Compound & Symmetry & System & Functional & Theoretical bandgap energy [eV] & measured \\
\hline
cotunnite-type CaH2(100) surface & No. 62 & 14.8 Å film & HSE06@PBE & 4.25 & - \\
MgTa2O6 & P42/mnm & - & HSE06@PBE & 4.71 & band gap = 4.28 eV (absorption edge in optical transmission) \\
Sc3InN4 & R-3m & - & r2SCAN & 1.04 & - \\
YBiI6 & No. 146 & - & HSE06@PBE & 3.67 & - \\
Ru(001) surface & No. 225 & 13.2 Å film & PBEsol & 0.00 & bulk Ru (hexagonal, P63/mmc): band gap = 0 eV (a metal, no gap) \\
HfTa2C3 & I4/mmm & - & r2SCAN & 0.00 & - \\
ordered Si0.5Sn0.25Ge0.25 & No. 6 & - & HSE06 & 0.60 & - \\
AlAs & - & - & rSCAN & 1.79 & band gap = 2.16 eV (approximate) \\
SnO2 & No. 186 & - & LDA & 1.65 & SnO2 (P42/mnm): band gap = 3.54 eV \\
ZrTi3Te4P2 & - & two-dimensional crystal & PBEsol & 0.00 & - \\
Fe2CoCu(110) surface & No. 47 & 8.0 Å film & LDA & 0.00 & - \\
AuPt & P4/mmm & (110) surface, 7.9 Å film & PBEsol & 0.00 & bulk Au0.5Pt0.5 (alloy): band gap = 0 eV (metallic, no gap) \\
AlN(001) surface & No. 225 & 10.1 Å film & r2SCAN & 3.87 & bulk AlN (hexagonal): band gap = 6.2 eV (300 K, direct) \\
karrooite (MgTi2O5) & No. 63 & (001) surface plane, 10.1 Å film & PBE & 2.18 & bulk MgTi2O5 (pseudobrookite, Cmcm): band gap = 3.4 eV \\
MoSeTe & No. 160 & - & HSE06@PBE & 0.93 & - \\
rock-salt HfC & - & - & SCAN & 0.00 & - \\